Calculated properties

Formula; Space group; Functional; Mean atomic volume [Å³/atom]; experiment
monoclinic AlGa4AsSb4; No. 8; DFT-r2SCAN; 27.8; -
monoclinic Cu2Pt3Ti; No. 10; PET-OMAD-S (machine-learned potential); 13.7; -
tetragonal sodium oxide; No. 136; SevenNet-0+D3(BJ) (machine-learned potential); 16.2; Na2O (Fm-3m): volume = 14.25 Å³/atom (diffraction)
monoclinic ZnPtRuCu2; No. 5; DFT-PBEsol; 13.0; -
orthorhombic Si2GeO6; No. 46; rigid-ion Morse (force field); 13.0; -
orthorhombic Pd2Ni2Pt4Mg; No. 44; DFT-PBEsol; 14.0; -
orthorhombic Al5As3Se3; No. 25; PET-OMat-S (machine-learned potential); 24.8; -
tetragonal Fe3S; No. 82; DFT-PBEsol; 10.6; -
tetragonal Pt2Pd4Mg2B; No. 139; DFT-r2SCAN; 14.6; -
tetragonal PbCd2GeP4; No. 82; DFT-r2SCAN; 24.7; -
tetragonal KHI2; No. 140; vdW-DF-cx; 33.8; -
Y8CoAu2; C2/m; DFT-r2SCAN; 26.4; -
tetragonal GaAlTeSe4; No. 82; DFT-r2SCAN; 26.8; -
rhombohedral Ga3InN2Sb2; No. 160; DFT-r2SCAN; 20.6; -
tetragonal Rh12Pt2Co; No. 87; DFT-HSE06; 13.7; -
monoclinic In3Al5Sb4As4; No. 8; SevenNet-l3i5+D3(BJ) (machine-learned potential); 28.1; -
tetragonal Zn3Ni2Pd; No. 123; DFT-r2SCAN; 12.4; -
triclinic Hg4CdSeTe4; No. 1; PET-MAD-S 1.6 (machine-learned potential); 34.2; -
monoclinic In4Au4TeSe7; No. 6; DFT-PBEsol; 28.4; -
orthorhombic SrBa3Sb4O14; No. 38; DFT-r2SCAN; 14.7; -
orthorhombic Cd3Ir4Si; No. 69; HSE12s; 15.4; -
rhombohedral Ag6AsPO6; No. 146; r2SCAN+D4; 13.6; -
monoclinic PdBa2PH; No. 11; DFT-r2SCAN; 25.6; -
monoclinic BiAlCa2O6; No. 14; r2SCAN+D3(BJ)-ATM; 11.6; -
TaW; Fd-3m; DFT-PBEsol; 16.5; -
tetragonal AuPt; No. 123; DFT-PBEsol; 15.9; -
Zr4SO3H4Br4; R3m; rev-vdW-DF2; 16.3; -
rhombohedral CoRhLa6; No. 148; DFT-r2SCAN; 33.9; -
monoclinic Pt2W2NbSi6; No. 8; DFT-PBEsol; 14.3; -
YZr2Zn9; R-3m; DFT-PBEsol; 16.1; -
triclinic Ga2InNAs2; No. 1; DFT-PBEsol; 19.8; -
monoclinic Ag6Pd2Pt; No. 12; EAM (force field); 15.9; -